First-principles data

Compound, Space group, System, Theory, Remark, Result, experiment
LaYInCd, F-43m, -, HSE06 hybrid DFT, -, computed band gap 0.0 eV, -
Fe2Al3Ga, "C2, #5", (001) in-plane biaxial strain of +1%, DFT (PBEsol), without LO-TO splitting, highest zone-center phonon 480 cm-1, -
In3AlP4, "Pmm2, #25", -, PET-OMat-S (machine-learned potential), -, mean lattice thermal conductivity at 300 K 26.82 W/(m K); mean lattice thermal conductivity at 300 K with a single isotope of each element 26.91 W/(m K), -
Sb2B3P4As, "R3m, #160", -, DFT (PBEsol), without LO-TO splitting, highest zone-center phonon 734 cm-1, -
CuAgB2S2Se2, C2, "+1.6% biaxial strain in the (010) plane, other dimensions held", DFT (PBEsol), without LO-TO splitting, highest zone-center phonon 623 cm-1, -
Cd2SnSiAsSb3, P1, -, r2SCAN meta-GGA, -, density 5.458 g/cm³; mean distance to the nearest neighbour 2.569 Å; lattice constant a 6.328 Å; lattice constant b 6.370 Å; lattice constant c 7.552 Å; mean distance from Sn to its 4 nearest neighbours 2.781 Å, -
ZnPd2Cu, Fm-3m, -, DFT-LDA, -, computed band gap 0.0 eV, -
K2AuCuS2, C2/m, -, DFT (PBEsol), -, formation energy -0.7 eV/atom, -
K2Al2SeS3, "P1, #1", -, r2SCAN meta-GGA, doubtful, hole mass (harmonic mean over directions) 2.752 m_e, -
Y4Se3SCl4, Fmm2, -, HSE06+D3(BJ), -, computed band gap 3.3 eV, -
NiGe, "P4/nmm, #129", -, SevenNet-l3i5 (machine-learned potential), -, formation energy -0.2 eV/atom, -
Ta2FeCoPd4, "Cmmm, #65", -, EAM (force field), doubtful: it relaxed to a cell whose proportions differ from the given one's by over 8%, bulk modulus 224 GPa, -
Ag2RhO2F, "P-3m1, #164", -, HSE06 hybrid DFT, -, volume 13 Å³/atom, -
Na2WO4, "I-42m, #121", -, r2SCAN meta-GGA, -, formation energy -2.3 eV/atom, "Na2WO4 (Fd-3m): formation enthalpy -1542 kJ/mol, or -2.283 eV/atom (298 K, Kubaschewski's thermochemical tables)"
CsScS2, R-3m, -, DFT (PBEsol), -, elastic constant C13 28.29 GPa; elastic constant C33 112.9 GPa; elastic constant C44 31.38 GPa; Poisson's ratio (Hill average) 0.243; longitudinal speed of sound in a polycrystal 4.791 km/s; transverse speed of sound in a polycrystal 2.790 km/s, -
SrPdO3, "C2/m, #12", -, vdW-DF, -, volume 14 Å³/atom, -